Simulation summary

At the a calculation of Eu²⁺'s light (r2SCAN+U ΔSCF and a learned potential's force constants) level, SrAl2S4 (Cccm) shows a FWHM of the Eu²⁺ emission band at 300 K of 150 meV.
According to PET-MAD, on structures that it relaxed and DFT didn't, a LaRhPb(11-21) slab (P-62m) (remark: on the LaRh side of (11−21), nearest to Rh) has an energy barrier for dissociating gaseous N2 on the surface from a machine learning force field (MLFF), with structures optimised by the same model of 1.21 eV and a dissociative adsorption energy of N2 with fragments on neighboring sites, relaxed and evaluated with a machine-learned potential of -0.78 eV.
According to r2SCAN+rVV10, CsAgBr2 (Cmcm) has a V/N of 33.0 Å^3/atom. Measurements on CsAgBr2 (Cmcm) find a volume of 33.86 Å³/atom (diffraction).
According to r2SCAN meta-GGA, AcPdAlSi2 (I4mm) has a net spin moment of 0.00 Bohr magnetons per atom.
According to our DFT code (PBE), Ni Σ5(310) with Zr has a grain boundary energy of -0.250 J m⁻², a grain-boundary segregation energy E_seg of -1.87 eV per solute, an embrittlement energy of -0.938 eV per solute and a segregation energy E_seg of the most weakly bound solute atom of -1.87 eV.
At the DFT code (PBE-D4) level, Be ZIF with Cl at position 2 and F at 4 and 5 shows a static dielectric constant ε_s of 2.26, a D_calc of 1.47 g cm⁻³ and a D_i of 8.76 angstrom.
According to r2SCAN meta-GGA, Pb6O(BO3)3Br (Pbcm) has a formation energy from the elements of -1.80 eV atom⁻¹.
According to VASP (PBE), 20 µm of 3C-C, doped to 2e15 cm⁻³ has a breakdown voltage V_B of 3530 V, an electron drift velocity v_d at breakdown of 1.68 10⁷ cm/s and an impact ionization (II) threshold for holes of 6.28 eV.
According to r2SCAN meta-GGA, LaAcMg4 (F-43m) has a net spin moment of 0.00 Bohr magnetons per atom.
At the VASP (PBEsol) level, GaSb:Be ([Be] = 10^19.55 cm⁻³, growth temperature 700 °C, anion share 0.7) shows a log₁₀ of the valence-band hole concentration in cm⁻³ of 19.63, a log10 dopant solubility [cm^-3] of 20.46 and a chemical potential excess over saturation of -0.453 eV.
At the r2SCAN meta-GGA level, PdAgAu (Imm2) shows a D_calc of 13.82 g cm⁻³, an E_hull (compound itself excluded from the hull) of 4 meV per atom, a cohesive energy of 3.58 eV atom⁻¹ and a DOS at the Fermi level of 0.28 per eV per atom.
At the r2SCAN, against HSE06's band edges level, a H interstitial defect (H(i)) in SrCa2Sb2 (P-3m1) shows a depth of the donor charge transition level from the CBM of 1.09 eV, an interstitial hydrogen acceptor energy E_A − E_V of 0.68 eV and an ionisation energy of the defect's deepest level with respect to the closer band edge of 0.68 eV.